With MACE-MPA-0 (machine-learned potential), we obtain for strontium calcium tungsten oxide (Sr2CaWO6) (Pmmn, #59) a volume of 14.9 Å³/atom. Measurements on Sr2CaWO6 (P21/c) find a volume of 13.84 Å³/atom (293 K, diffraction).
With PET-MAD-S 1.6 (machine-learned potential), we obtain for Li2MgCd intermetallic (P63/mmc, #194) an energy of formation of -0.10 eV/atom.
Calculations on a 2D slab of tantalum palladium sulfide (Ta2PdS6) (ε_biax = +3.2% in plane) with DFT (PBE) yield a work function of 5.57 eV.
Calculations on Ni2Cu3Al3 intermetallic (C2/m, #12) (ε_biax = +3% in the (010) plane, all other strains zero) with r2SCAN meta-GGA yield a density of states within about 0.2 eV of the Fermi level of 0.340 states/eV per atom.
With WC, we obtain for chlorargyrite (AgCl) a mean electron mass of 0.26 m_e. When AgCl (Fm-3m) is measured, the electron mass is 0.43 m_e (polaron mass, cyclotron resonance).
With PBE+D3(BJ), we obtain for ReMoSSe3 (P3m1) an energy of formation of -0.47 eV/atom.
With GFN1-xTB (tight binding), we obtain for tin germanide (Sn3Ge2) (P4/mbm, #127) (+1% strain applied along the [110] axis) an energy relative to the unstrained cell of 0.352 meV/atom and a uniaxial stress, positive in tension of 0.954 GPa.
With PET-OMat-S (machine-learned potential), we obtain for cubic Fe3O4 (remark: not the ground state) a volume of 11.4 Å³/atom. Experimentally, it has a volume of 10.60 Å³/atom (298 K, diffraction).
With DFT (PBEsol), we obtain for a 2D slab of In2SeS (ε_biax = +2.4% in plane) a calculated smallest direct gap of 1.474 eV.
With DFT (PBEsol), we obtain for a 2D slab of cadmium chloride (CdCl2) a lattice constant a of 3.805 Å, a mean distance to the nearest neighbour of 2.623 Å, a height between the outermost atoms of 2.868 Å, a shortest distance from Cl to its first shell of neighbours of 2.623 Å and a longest distance from Cl to its first shell of neighbours of 2.623 Å.
Calculations on LiNO3 (R-3c, #167) with MACE-MPA-0 (machine-learned potential) yield a volume of 10.3 Å³/atom.
With DFT (PBE), we obtain for hafnium titanium oxide (HfTiO4) (P-4m2, #115) a lattice constant a of 3.501 Å, a lattice constant c of 5.234 Å, a density of 7.515 g/cm³ and a mean distance to the nearest neighbour of 1.985 Å. In the lab, HfTiO4 (Pbcn) shows a density of 7.21 g/cm³.
With DFT (PBEsol), we obtain for hafnium tungsten cobalt silicide (HfWCoSi2) (I-4m2, #119) a density of states within about 0.2 eV of the Fermi level of 0.872 states/eV per atom, a spin polarisation near the Fermi level of -36.33 % and a largest spin moment on one atom of 0.726 μB.
With DFT (PBEsol), we obtain for Fe2SbTe (P-6m2, #187) (+0.8% strain applied along the [0001] axis) a density of states within about 0.2 eV of the Fermi level of 0.805 states/eV per atom, a mean Fermi velocity of 3.383 10⁵ m/s, a spin polarisation near the Fermi level of -20.38 %, a largest spin moment on one atom of 1.229 μB, an energy relative to the unstrained cell of 0.698 meV/atom and a uniaxial stress, positive in tension of 1.511 GPa.
Calculations on L21 Ni2MnSn with DFT (PBE) yield a volume of 13.9 Å³/atom. As measured, it has a volume of 13.91 Å³/atom (diffraction).
With DFT (PBEsol), we obtain for B2 TiCo (Pm-3m, #221) (remark: doubtful) a spin polarisation near the Fermi level of 12.64 %.
Calculations on Ga6PNAs3Sb (Cm) (-1% biaxial strain in the (010) plane) with DFT (PBE) yield a volume of 21.5 Å³/atom.
Calculations on yttrium gallium phosphide (Y2GaP3) (P-6m2, #187) with PET-OMAD-S (machine-learned potential) yield an elastic constant C11 of 128.0 GPa, an elastic constant C12 of 50.08 GPa, an elastic constant C13 of 51.33 GPa, an elastic constant C33 of 153.8 GPa and an elastic constant C44 of -991.5 GPa.
With PBE+D3, we obtain for zinc bismuth sulfide (Zn4Bi2S) (P4/mmm, #123) a density of states within about 0.2 eV of the Fermi level of 0.378 states/eV per atom.
With DFT (PBE), we obtain for Ga3AlN4 (Cm) (remark: doubtful: it includes the strain energy of another functional's geometry) an energy of formation of -0.67 eV/atom.
With DFT (PBE), we obtain for Ta2Mo3Co3 intermetallic (Amm2, #38) (external pressure of 10 GPa) a density of states within about 0.2 eV of the Fermi level of 1.209 states/eV per atom.
Calculations on TiCrN2 (P3m1) (-1.5% uniaxial strain along [0001]) with PET-OMat-S (machine-learned potential) yield an energy relative to the unstrained cell of 0.010 meV/atom and a uniaxial stress, positive in tension of 0.115 GPa.
Calculations on SnSiGe2 (P3m1) with DFT (PBE) yield a lattice constant a of 4.180 Å, a lattice constant c of 20.50 Å, a density of 4.691 g/cm³, a mean distance to the nearest neighbour of 2.504 Å, a shortest distance from Sn to its first shell of neighbours of 2.610 Å and a longest distance from Sn to its first shell of neighbours of 2.685 Å.
Calculations on AuIn3 intermetallic (C2/m, #12) (under biaxial strain of -1.5% in the (001) plane) with DFT (PBEsol) yield a lattice constant a of 6.088 Å, a lattice constant b of 3.521 Å, a lattice constant c of 8.933 Å, a density of 9.683 g/cm³, a mean distance to the nearest neighbour of 2.880 Å and a shortest distance from In to its first shell of neighbours of 2.799 Å.
Calculations on cadmium mercury selenide (CdHgSe2) (P3m1, #156) with DFT (PBEsol) yield a lattice constant a of 4.329 Å, a lattice constant c of 7.062 Å, a density of 6.823 g/cm³, a mean distance to the nearest neighbour of 2.647 Å and a shortest distance from Hg to another atom of 2.655 Å.
Calculations on Fe9PtNi2 intermetallic (P4/mmm, #123) (external pressure of 5 GPa) with DFT (PBE) yield a density of states within about 0.4 eV of the Fermi level of 0.992 states/eV per atom, a spin polarisation near the Fermi level of -41.88 % and a largest spin moment on one atom of 2.671 μB.
With MACE-MPA-0 (machine-learned potential), we obtain for tungsten hafnium oxide (WHfO4) (Cmmm, #65) (under biaxial strain of +2.4% in the (001) plane) (remark: doubtful: it relaxed to a cell whose proportions differ from the given one's by over 8%) a volume of 13.0 Å³/atom.
Calculations on Nb2CSi (Pmmn, #59) with DFT (PBE) yield a calculated band gap of 0.00 eV.
Calculations on nickel zinc silicide (Ni2Zn3Si) (Fd-3m, #227) (external pressure of 9 GPa) with revPBE (remark: doubtful) yield a density of states within about 0.4 eV of the Fermi level of 0.299 states/eV per atom.
With GFN1-xTB (tight binding), we obtain for β-Si3N4 (P63/m, #176) (starting from the P63 structure) a shear modulus (Hill average) of 84.81 GPa, a Young's modulus (Hill average) of 222.7 GPa, an elastic constant C11 of 320.0 GPa, an elastic constant C12 of 159.0 GPa and an elastic constant C13 of 113.2 GPa. In experiments on it, the shear modulus is 123 GPa (β), the Young's modulus is 300 GPa (ceramic, hot-pressed, fully dense), the C11 is 433 GPa (single crystal, Brillouin scattering), the C12 is 195 GPa (single crystal, Brillouin scattering) and the C13 is 127 GPa (β, single crystal).
With DFT (PBE), we obtain for KLaZr2O6 (I-42m) a hole mass (harmonic mean over directions) of 1.338 m_e.
Calculations on fcc W with DFT (PBEsol) yield a density of states within about 0.2 eV of the Fermi level of 1.254 states/eV per atom and a mean Fermi velocity of 4.873 10⁵ m/s.